Cu₃Se₂ (R32); DFT (PBEsol) (remark: without LO-TO splitting); ω_max(Γ) 217 cm-1
Al4AsS3 (I4/mmm), +1.2% uniaxial strain along [001]; CHGNet 0.3.0 (machine-learned potential) (remark: without LO-TO splitting); ω_max(Γ) 303 cm-1
Zr₁₀AgAu (C2/m); DFT (PBEsol) (remark: without LO-TO splitting); ω_max(Γ) 191 cm-1
CoAuSn₄ (P4/mmm); MACE-MPA-0 (machine-learned potential) (remark: without LO-TO splitting); ω_max(Γ) 167 cm-1
BaSnF₄ (Amm2), keeping the BaGeF₄ lattice; SG4 (remark: without LO-TO splitting); ω_max(Γ) 357 cm-1 [expt.: BaSnF4 (P4/nmm): highest zone-centre phonon = 467 cm⁻¹ (powder, Raman at ambient pressure)]
alpha-MgCl₂ (R3̄m); SevenNet-l3i5+D3(BJ) (machine-learned potential) (remark: without LO-TO splitting); ω_max(Γ) 331 cm-1
CsRbCa₂Sb₂ (P4mm); DFT (PBEsol) (remark: without LO-TO splitting); ω_max(Γ) 194 cm-1
BeCdSSe (R3m); PET-MAD-S 1.6 (machine-learned potential) (remark: without LO-TO splitting); ω_max(Γ) 529 cm-1
MgIn₂HfO₆ (R3), -4.5% strain along [112̄0], no Poisson relaxation; SevenNet-l3i5 (machine-learned potential) (remark: without LO-TO splitting); ω_max(Γ) 678 cm-1
Hg₂Cd₄SeTe₅ (P3m1); PET-OMat-S (machine-learned potential) (remark: without LO-TO splitting); ω_max(Γ) 155 cm-1
PtPd₂Ga (P4/mmm); DFT (PBEsol) (remark: without LO-TO splitting); ω_max(Γ) 226 cm-1
Au2ZnSnS4 (I-42m); PET-OMAD-S+D3(BJ) (machine-learned potential) (remark: without LO-TO splitting); ω_max(Γ) 319 cm-1
ZrTe₂ (R3̄m); r2SCAN+D3(BJ) (remark: without LO-TO splitting); ω_max(Γ) 225 cm-1
ordered MgS₀.₂₅Se₀.₇₅ (Cm); MACE-MPA-0 (machine-learned potential) (remark: without LO-TO splitting); ω_max(Γ) 295 cm-1
Hf₂AuB₂ (Cmmm); DFT (PBEsol) (remark: without LO-TO splitting); ω_max(Γ) 882 cm-1
Mg5STe4 (I-4); DFT (r2SCAN) (remark: without LO-TO splitting); ω_max(Γ) 306 cm-1